- Li2Cd2In2Te5Se (P1): HSE06 hybrid DFT incompressibility 30 GPa
- Ti2MoCo (Fm-3m), vanadium replacing titanium, 1 in 16: DFT (PBEsol) substitution energy E_sub 0.10 eV
- Sn2S3 (ditin trisulfide) (R-3): AK13 mh* (harmonic average over directions) 1.206 m₀
- Ga2SiS (I-42d), (110) surface, 5.9 Å film: PBEsol+D3(BJ) ionization potential (IP) 5.08 eV
- hexagonal lanthanum trichloride: r2SCAN meta-GGA theoretical band gap 4.44 eV; vs observed: band gap = 7.0 eV
- PdAg4Sn(010) slab (C2/m), 8.5 Å film: r²SCAN+SOC DOS near EF (about ±0.2 eV) 0.289 states/eV per atom
- ordered Si1.5Ge0.5C (Cmc21): HSEsol theoretical band gap 1.81 eV
- Ti3Au5 (P4/mmm): PBEsol+DMFT maximum PM-phase persistent d-shell moment 0.422 Bohr magnetons, largest unscreened (instantaneous) d-shell local moment 1.699 Bohr magnetons, m*/m_band 1.407
- Ti4AuGaC2 (P-6m2), (11-20) surface, 6.1 Å film: r2SCAN meta-GGA DOS near EF (about ±0.2 eV) 0.585 states/eV per atom
- Zr2O(001) slab (P42/mnm), 6.5 Å film: vdW-DF3-opt2 DOS near EF (about ±0.2 eV) 0.879 states/eV per atom
- NiAs-type cobalt monoantimonide, gallium replacing antimony, 1 in 16: DFT (PBEsol) substitution energy E_sub 0.33 eV
- TiSn2TaS8 (P2/m): optPBE-vdW formation energy -0.88 eV/atom
- LaPdGeP (P4/nmm), neutral missing lanthanum atom, 32-atom cell, from the pure elements: HSE06 hybrid DFT (remark: doubtful: it includes the strain energy of another functional's geometry) energy of formation 5.60 eV
- FePt4Ni3(100) slab (I4/mmm), 5.7 Å film: HSE06 hybrid DFT theoretical band gap 0.00 eV
- InAl3PAs3 (Pm), neutral native phosphorus interstitial, 32-atom cell, from the pure elements: DFT (PBEsol) energy of formation 2.64 eV
- CsI2Br (cesium diiodobromide) (Pnma): r²SCAN+SOC (remark: doubtful: it includes the strain energy of another functional's geometry) formation energy -1.22 eV/atom
- Sn3Si3N8 (C2), Al substituting for Si (site 2 of 2), 1 in 6: DFT (PBEsol) substitution energy E_sub 0.45 eV
- Y2TeS (R3m), (11-20) surface, 7.9 Å film: HSE06 hybrid DFT (remark: doubtful: it includes the strain energy of another functional's geometry) surface energy γ 1.00 J/m²
- Hf3Zr2S2Se8, sheet: r2SCAN meta-GGA unit-cell edge length a 3.764 Å, lattice constant b 32.56 Å, vertical distance between the top and bottom atoms 3.307 Å
- CaPd4In2Sn (R-3m): r²SCAN-L DOS near EF (about ±0.4 eV) 0.349 states/eV per atom
- BaCaPb(101) slab (P4/nmm), 13.3 Å film: r2SCAN meta-GGA ionization potential (IP) 3.77 eV
- La2Pt2SbP(11-20) slab (P3m1), 6.6 Å film: SOGGA ionization potential (IP) 3.75 eV
- Cs4CrTe4(110) slab (I-42m), 5.3 Å film: DFT (PBEsol) EA 2.98 eV
- Nb2Mn3Pd (P63/mmc), lithium replacing palladium, 1 in 6: HSE06 hybrid DFT (remark: doubtful: the average over energy may be far from the value at the Fermi level itself, and can even change the other way) DOS near EF (about ±0.4 eV) 0.625 states/eV per atom